formula, symmetry, case, lab value, method, remark, result
Ag₃₁CuS₁₆, Amm2, -, -, HSEsol, -, volume 20.3 Å³/atom
AgHf4C2S4, P2/m, -, -, r²SCAN, -, formation energy -1.31 eV/atom
Si₃₉P₂Se₄₀S₃₉, P1, -, -, HSE06, -, computed band gap 3.00 eV
Li₄Mg₂₄Zn₈Hf₃O₄₀, P1, -, -, r²SCAN, -, density 4.98 g/cm³; energy above competing phases 67 meV/atom; cohesive energy 5.10 eV/atom
Cs₃Ce(PO₄)₂, P-3m1, -, -, r2SCAN+U, the magnetic order is undecided, largest atomic moment 0.94 μB; magnetisation 0.04 T; lead of parallel spins over the best other order 0.0 meV per magnetic atom
Ni3SbAs, Amm2, -, -, r²SCAN, -, formation energy -0.18 eV/atom
LiSrAs, P6₃/mmc, -, -, r2SCAN+rVV10, -, binding energy of a hydrogen-like donor 27.7 meV; orbital radius of a hydrogen-like donor 13.5 Å; static permittivity that screens a point charge 18.5
Lu₄Al₂C₅, P-1, -, -, r²SCAN, -, volume 14.3 Å³/atom
Y₂ScO₄, Cmc2₁, -, -, r²SCAN, -, density 5.30 g/cm³; energy above competing phases 100 meV/atom; states at Fermi level 0.19 per eV per atom
Cs₂Y₂OF₆, Immm, -, -, HSE06, -, computed least direct gap 6.04 eV; computed band gap with spin-orbit coupling 5.76 eV; density 4.14 g/cm³; energy above competing phases 90 meV/atom
MnTi₃O₆, R-3, neutral oxygen vacancy, -, r²SCAN, -, change of the net moment by a vacancy 0.43 μB
In₄Ga₃O₉(AsO₄), R-3, -, -, r2SCAN+rVV10, -, shear modulus 71 GPa; Young's modulus 187 GPa
Sc2Ga4O9, C2/m, -, -, r²SCAN, -, density 5.00 g/cm³; energy above competing phases 5 meV/atom; cohesive energy 5.67 eV/atom
InGa(PO₄)₂, C2/m, -, -, r²SCAN, -, density 4.64 g/cm³; cohesive energy 5.17 eV/atom
IrAsTe, P2₁3, -, -, r2SCAN+rVV10, -, formation energy -0.52 eV/atom
Sr₄HfTi₃O₁₂, P4/mnc, -, -, HSE06, -, density 5.84 g/cm³; energy above competing phases 18 meV/atom
TlIn₇P₈, F-43m, -, -, r2SCAN+rVV10, -, density 5.08 g/cm³; energy above competing phases 28 meV/atom; cohesive energy 3.36 eV/atom
HoNi₆Pt₂₄Pb, P4/mmm, -, -, r²SCAN, -, formation energy -0.20 eV/atom
LiNbN₂, I-42d, -, -, r²SCAN, -, magnetic moment 0.00 μB/atom
Sn2WO5, C2/m, -, -, PBEsol, -, volume 16.5 Å³/atom
Y2HfS5, C2/m, -, -, "r2SCAN, harmonic", -, "lowest optical phonon at Γ (negative if imaginary) by r2SCAN 68 cm⁻¹; highest phonon at Γ without the LO shift by r2SCAN 356 cm⁻¹; lowest phonon among the waves that double the cell (negative if imaginary) by r2SCAN 22 cm⁻¹; most imaginary phonon (negative, or 0 if there is none) by r2SCAN 0 cm⁻¹; top of the phonon spectrum by r2SCAN 368 cm⁻¹; mean phonon frequency by r2SCAN 200 cm⁻¹"
KAuTe, P6₃/mmc, -, -, r²SCAN, -, magnetic moment 0.00 μB/atom
rubidium tetrathiotungstate (Rb₂WS₄), C2/m, "(100) surface, against: water", -, "band alignment (HSE06, as a correction to r2SCAN+rVV10)", -, margin for making hydrogen at pH 7 by HSE06 1.51 eV; margin for making oxygen at pH 7 by HSE06 -0.02 eV; limiting margin for splitting neutral water by HSE06 -0.02 eV
Ba6SbO4(AsO4)3, R3m, -, -, r²SCAN, -, volume 16.2 Å³/atom
Y₃Ta₇O₂₂, P321, -, -, HSE06, -, static dielectric constant 27.2
zinc indium selenide (ZnIn₂Se₄), Fd-3m, -, ZnIn2Se4 (I-4): volume 26.60 Å³/atom (diffraction), r2SCAN+rVV10, -, volume 24.6 Å³/atom
K₇Mo₃O₁₃, Cmc2₁, -, -, r2SCAN+U, the magnetic order is undecided, magnetic moment 0.04 μB/atom
(011)-oriented CaCdNb₂O₇ surface, Ima2, -, -, PBEsol, may be polar, surface energy 1.01 J/m2
Mo₃CoGe₈, C2/m, -, -, r²SCAN, the magnetic order is undecided, largest atomic moment 1.48 μB; magnetisation 0.00 T; size of the spin polarisation at Fermi level 0.00 %; lead of parallel spins over the best other order -3 meV per magnetic atom
NiAl₂GeO₆, R3, -, -, HSE06, -, bulk modulus in HSE06 239 GPa; shear modulus in HSE06 134 GPa; Young's modulus in HSE06 338 GPa
TbCuSeS, P21/c, -, -, HSE06, -, density 6.99 g/cm³; energy above competing phases -6 meV/atom
(102)-oriented HfMoSi surface, Pnma, -, -, r²SCAN, -, surface energy 2.71 J/m2